Computed values

At the vdW-DF-cx level, Bi$_{2}$Al$_{2}$Te$_{5}$ (P$\bar{3}$m1, #164) shows a volume of 29.1 Å³ per atom.
At the r2SCAN+U level, LiCo2O4 (C2/c) shows a volume of 9.0 Å³ per atom.
According to r2SCAN+D4, SO$_{2}$ (Aea2, #41) has a volume of 17.4 Å³ per atom. Experimentally, it has a volume of 18.45 Å³/atom (143 K, diffraction).
According to r2SCAN+rVV10, Cr3S4-type Co$_{3}$Se$_{4}$ has a volume of 16.6 Å³ per atom. In experiments on Co3Se4 (C2/m), the volume is 16.40 Å³/atom (diffraction).
According to r²SCAN, CuGe$_{2}$As$_{3}$ (Cc, #9) has a volume of 22.0 Å³ per atom.
According to r2SCAN+rVV10, Ba$_{2}$GeS$_{4}$ (Pnma, #62) has a volume of 26.9 Å³ per atom. As measured, it has a volume of 26.92 Å³/atom (diffraction).
At the r²SCAN level, SrIr$_{2}$GaSi (I4mm, #107) shows a volume of 18.5 Å³ per atom.
At the r²SCAN level, Na$_{2}$S (P6$_{3}$/mmc, #194) shows a volume of 20.1 Å³ per atom. Measurements on Na2S (Fm-3m) find a volume of 23.39 Å³/atom (diffraction).
At the rev-vdW-DF2 level, BCl$_{3}$ (P6$_{3}$/m, #176) shows a volume of 25.4 Å³ per atom. When it is measured, the volume is 26.21 Å³/atom (diffraction).
At the r2SCAN+U+rVV10 level, Co3(AsO4)2·8H2O (C2/m) shows a volume of 8.2 Å³ per atom.
At the r2SCAN+D4 level, Hf$_{3}$Te$_{2}$ (I4/mmm, #139) shows a volume of 25.2 Å³ per atom.
According to r²SCAN, AgZn$_{2}$AlS$_{4}$ (I$\bar{4}$, #82) has a volume of 20.4 Å³ per atom.
At the r2SCANh level, cubic LiZnSb shows a volume of 21.3 Å³ per atom.
At the r2SCAN+U level, Mg30NbVO32 (P4/mmm) shows a volume of 9.4 Å³ per atom.
At the HSE06 level, ZnCoFe$_{4}$O$_{8}$ (R3m, #160) shows a volume of 10.6 Å³ per atom.
At the r²SCAN level, Ba2Ca(PO4)2 (C2/m) shows a volume of 17.1 Å³ per atom.